First-principles data

According to r2SCAN+D4, HoN (holmium nitride) in Fm-3m has a cell length a of 4.839 Å. In experiments on it, a = 4.87 Å (powder).
According to PET-OMATPES (a learned potential that was trained on r2SCAN), at its own relaxed structure and not DFT's, Heusler Ru2MnGe has an average volume per atom of 13.3 A^3/atom.
According to OFR2, Mo5Ge3 in P6_3/mcm has a cell length a of 7.384 Å and a length of lattice vector c of 5.092 Å.
According to HSEsol, α-lanthanum sesquisulfide has a calculated direct band gap of 1.57 eV. As measured, La2S3 (γ, Th3P4-defect structure, I-43d) has an optical gap of 2.9 eV.
According to DFT (PBE), CeIn3 in Pm-3m has an average volume per atom of 26.2 A^3/atom. Measurements on it find a volume of 25.80 Å³/atom (diffraction).
According to rVV10, PbAlO(BO3) in Pnma has a bulk modulus B0 of 86 GPa.
According to vdW-DF3-opt2, tetragonal cerium vanadate in I4_1/amd has a Ce spin magnetic moment ms of 0.72 Bohr magnetons.
At the r2SCAN meta-GGA level, KInS2 in C2/c shows a calculated direct band gap of 2.63 eV.
At the optB86b-vdW level, zinc-blende GaSb in F-43m (remark: without LO-TO splitting) shows an ω_max(Γ) of 214 cm-1. Measurements on it find a highest zone-centre phonon of 226 cm⁻¹ (by Raman scattering, on a bulk sample).
According to r2SCAN meta-GGA, D022 VPt3 in I4/mmm (remark: in its own antiferromagnetic order) has a magnetic moment of 0.00 μB/atom. When it is measured, the saturation moment per atom is 0.025 μB (4.2 K, high-field magnetization to 150 kOe).
According to LAK, Ba2YInTe5 in Cmc21 has an average volume per atom of 39.3 A^3/atom. In experiments on it, the volume is 35.49 Å³/atom (153 K, diffraction).
At the revPBE+D3 level, hcp cadmium shows a vL of 3.15 km s⁻¹, a transverse elastic wave velocity of 1.61 km s⁻¹ and a Debye temperature TD of 193 K. When it is measured, the longitudinal speed of sound is 2800 m/s (typical value), the transverse speed of sound is 1.5 km/s (293 K, isotropic solid) and the Debye temperature is 209 K (calorimetric, low-temperature limit).
According to DFT (PBE), CeNi2Al3 in P6/mmm has a cell length a of 5.291 Å and a length of lattice vector c of 4.043 Å. When it is measured, a = 5.329, c = 4.052 Å (polycrystal, powder X-ray diffraction).
At the revTPSS level, chalcopyrite CdGeP2 in I-42d shows a cell length a of 5.774 Å and a length of lattice vector c of 10.811 Å. Experiment gives it a = 5.741, c = 10.775 Å.
According to DFT (PBEsol), orthorhombic yttrium orthoferrite in Pnma (remark: of the electrons alone, at long wavelengths) has a refractive index of 3.85 and a refractive index anisotropy (Δn) of 0.348. Experimentally, YFeO3 (Pnma) has a size of the birefringence of 0.034 (single crystal, n_a - n_b, light along c, wavelengths 1100-1800 nm; later compensator data somewhat smaller, polarization rotation spectrum).
According to BLYP, C15 NbCo2 in Fd-3m has a cell length a of 6.816 Å. When it is measured, a = 6.75 Å (MgCu2 type (C15)).
According to r2SCAN+rVV10, cubanite (CuFe2S3) in Pnma has an average volume per atom of 18.1 A^3/atom. As measured, it has a volume of 18.68 Å³/atom (diffraction).
At the HSE06 hybrid DFT level, GdPd3 in Pm-3m shows a magnetic moment of 1.77 μB/atom. Experimentally, GdPd3 (Pm-3m) has a saturation moment per atom of 1.75 μB (cubic AuCu3 type, 1.8 K, isothermal magnetisation).
At the LAK level, B4C (boron carbide) in Cm shows a ΔEf of -0.12 eV/atom. In the lab, B4C (R-3m) shows a formation enthalpy of -17.1 kcal/mol (298 K).
At the MS2 level, alpha-molybdenum(VI) oxide in Pnma (remark: without LO-TO splitting) shows an ω_max(Γ) of 1047 cm-1. Measurements on MoO3 (Pnma) find a highest zone-centre phonon of 995 cm⁻¹ (α, orthorhombic, powder, Raman-active modes only, Raman scattering).
At the rVV10 level, hexagonal close-packed lutetium shows a magnetic moment of 0.00 μB/atom.
According to OFR2, CdI2-type nickel ditelluride has a vL of 3.46 km s⁻¹, a transverse elastic wave velocity of 1.88 km s⁻¹ and a Debye temperature TD of 212 K.
According to DFT (PBEsol), MnI2 (manganese iodide) in P-3m1 has a cell length a of 4.051 Å and a length of lattice vector c of 6.875 Å. As measured, it has a = 4.16 Å.
According to revTPSS, face-centered cubic lead has a vL of 2.40 km s⁻¹, a transverse elastic wave velocity of 1.10 km s⁻¹ and a Debye temperature TD of 117 K. In the lab, Pb (Fm-3m) shows a longitudinal speed of sound of 1960 m/s (298 K, rolled), a transverse speed of sound of 690 m/s (polycrystal, 293 K, isotropic, unbounded solid) and a Debye temperature of 102 K (fcc, calorimetric, from low-temperature heat capacity).